DFT results

We ran DFT (PBEsol) on Sr3HfSn2S9 in Cmmm (remark: doubtful) and found that its electronic density of states near the Fermi level (within about 0.4 eV) is 0.209 states/eV per atom. We ran DFT (r2SCAN) on HfVSe4 in Pc (+1.5% isotropic strain within the (001) plane) and found that its electronic density of states near the Fermi level (within about 0.4 eV) is 0.387 states/eV per atom, its spin polarization P close to the Fermi level is 69.65 % and its maximum site-projected spin moment is 1.729 μ_B. We ran WC on TaCoAl10 in R-3 (-2.4% isotropic strain within the (0001) plane) and found that its electronic density of states near the Fermi level (within about 0.4 eV) is 0.355 states/eV per atom. When ordered Ta0.5Nb0.5N in Amm2 (-1% [100] uniaxial strain) is calculated with DFT (r2SCAN), the electronic density of states near the Fermi level (within about 0.4 eV) is 0.162 states/eV per atom, the strain-induced change in total energy is 2.196 meV atom⁻¹ and the uniaxial stress (+ tensile, − compressive) is -6.253 GPa. We ran r2SCAN+rVV10 on TiTaWN3 in Pm (under an applied pressure of 1.5 GPa) and found that its electronic density of states near the Fermi level (within about 0.4 eV) is 0.182 states/eV per atom. When ZrCo6Ge3Si3 in P-6m2 (+2% isotropic strain within the (0001) plane) is calculated with DFT (PBEsol) (remark: doubtful: the average over energy may be far from the value at the Fermi level itself, and can even change the other way), the electronic density of states near the Fermi level (within about 0.4 eV) is 0.692 states/eV per atom. When Ti2C in Fd-3m is calculated with DFT-LDA, the electronic density of states near the Fermi level (within about 0.4 eV) is 0.551 states/eV per atom. When TaGeSi in P4mm (in the WGeSi lattice) is calculated with DFT (r2SCAN), the electronic density of states near the Fermi level (within about 0.4 eV) is 0.245 states/eV per atom. When InB5N4P2 in P3m1 (in the GaB5N4P2 lattice) is calculated with r2SCAN+rVV10, the electronic density of states near the Fermi level (within about 0.4 eV) is 0.287 states/eV per atom. We ran DFT (PBEsol) on Ru5NiGe3Si3 in Imm2 (+1.6% [010] uniaxial strain) and found that its electronic density of states near the Fermi level (within about 0.4 eV) is 0.423 states/eV per atom, its strain-induced change in total energy is 1.961 meV atom⁻¹ and its uniaxial stress (+ tensile, − compressive) is 3.030 GPa. When La4B2N5 in C2/m (-1.6% [100] uniaxial strain) is calculated with WC, the electronic density of states near the Fermi level (within about 0.4 eV) is 0.143 states/eV per atom. We ran BLYP on MoSi7C8 in R3m (under an applied pressure of 2 GPa) and found that its electronic density of states near the Fermi level (within about 0.4 eV) is 0.142 states/eV per atom. We ran DFT (PBEsol) on Ti5Co11 in P4mm and found that its electronic density of states near the Fermi level (within about 0.4 eV) is 1.157 states/eV per atom, its spin polarization P close to the Fermi level is -32.04 % and its maximum site-projected spin moment is 1.106 μ_B. When Al8N5P3 in P3m1 is calculated with DFT (r2SCAN), the electronic density of states near the Fermi level (within about 0.4 eV) is 0.040 states/eV per atom. When CoAgNi in P3m1 is calculated with DFT (PBEsol) (remark: doubtful), the electronic density of states near the Fermi level (within about 0.4 eV) is 1.080 states/eV per atom and the maximum site-projected spin moment is 1.824 μ_B. When CoNi3Si8 in Imma is calculated with rev-vdW-DF2 (remark: doubtful), the electronic density of states near the Fermi level (within about 0.4 eV) is 0.176 states/eV per atom. We ran r2SCAN+rVV10 on FeZn13 in C2/m (+1% isotropic strain within the (001) plane) and found that its electronic density of states near the Fermi level (within about 0.4 eV) is 0.284 states/eV per atom. We ran DFT (PBEsol) on TiV2NbO8 in C2/m (+0.8% isotropic strain within the (010) plane) and found that its electronic density of states near the Fermi level (within about 0.4 eV) is 0.484 states/eV per atom, its spin polarization P close to the Fermi level is 90.74 % and its maximum site-projected spin moment is 1.319 μ_B. When 4H-BaRuO3 in P63/mmc (+3% biaxial strain in the (0001) plane) is calculated with DFT (PBEsol) (remark: doubtful), the electronic density of states near the Fermi level (within about 0.4 eV) is 0.620 states/eV per atom and the strain-induced change in total energy is 17.45 meV atom⁻¹. When MnGa4 in Im-3m (+3% [111] uniaxial strain) is calculated with rSCAN, the electronic density of states near the Fermi level (within about 0.4 eV) is 0.246 states/eV per atom, the maximum site-projected spin moment is 1.933 μ_B, the strain-induced change in total energy is 7.646 meV atom⁻¹ and the uniaxial stress (+ tensile, − compressive) is 4.646 GPa. In the lab, unstrained MnGa4 (cubic PtHg4 type, Im-3m) shows an ordered moment of 0.8 μB (for Mn, 1.5 K, neutron powder diffraction). We ran r2SCAN+D3(BJ) on SrOs4Sb12 in Im-3 (remark: doubtful) and found that its electronic density of states near the Fermi level (within about 0.4 eV) is 0.502 states/eV per atom. We ran DFT (PBE) on Ta3Nb3C4N2 in Pm (uniaxially strained by +4.5% along [001], zero transverse strain) and found that its electronic density of states near the Fermi level (within about 0.4 eV) is 0.486 states/eV per atom, its strain-induced change in total energy is 26.88 meV atom⁻¹ and its uniaxial stress (+ tensile, − compressive) is 15.53 GPa. When HfTiNbN3 in P-3m1 (P-3m1 ordered phase, 0% dissimilar pairs) is calculated with DFT (PBEsol), the electronic density of states near the Fermi level (within about 0.4 eV) is 0.396 states/eV per atom and the configurational energy (P3m1 ordering taken as zero) is 10.19 meV atom⁻¹. When CuO2 in Fd-3m (+2% isotropic strain within the (001) plane) is calculated with DFT (PBEsol), the electronic density of states near the Fermi level (within about 0.4 eV) is 1.106 states/eV per atom and the maximum site-projected spin moment is 0.000 μ_B. We ran DFT (PBE) on W2HfVS8 in Pmm2 and found that its electronic density of states near the Fermi level (within about 0.4 eV) is 0.465 states/eV per atom. We ran PBE+D3(BJ) on Au5CuSn6 in P-3m1 and found that its electronic density of states near the Fermi level (within about 0.4 eV) is 0.324 states/eV per atom. We ran DFT (PBEsol) on Co3TlN in Pm-3m (ISPIN = 1) and found that its electronic density of states near the Fermi level (within about 0.4 eV) is 1.245 states/eV per atom and its ΔE vs. the FM-initialized calculation is 47.53 meV per Co atom. We ran DFT (PBEsol) on Pd4GeSi in P-6 (-0.5% biaxial strain in the (0001) plane) and found that its electronic density of states near the Fermi level (within about 0.4 eV) is 0.212 states/eV per atom, its strain-induced change in total energy is 0.339 meV atom⁻¹ and its ⟨σ_∥⟩ (tension positive) is -0.685 GPa. We ran DFT (PBE) on Mn2Pt2GaBi in R3m ((0001)-layered antiferromagnetic order) and found that its electronic density of states near the Fermi level (within about 0.4 eV) is 0.600 states/eV per atom, its spin polarization P close to the Fermi level is -14.18 %, its maximum site-projected spin moment is 3.963 μ_B and its total energy relative to the ferromagnetically initialized calculation is 53.32 meV per Mn atom. When W3ReSe2Te6 in Pm is calculated with PBE+D3(BJ), the electronic density of states near the Fermi level (within about 0.4 eV) is 0.349 states/eV per atom. When Si2C in P3m1 (at 4 GPa) is calculated with DFT (r2SCAN), the electronic density of states near the Fermi level (within about 0.4 eV) is 0.140 states/eV per atom. When CoZnO2 in Cm is calculated with DFT-LDA, the electronic density of states near the Fermi level (within about 0.4 eV) is 0.673 states/eV per atom and the maximum site-projected spin moment is 2.070 μ_B.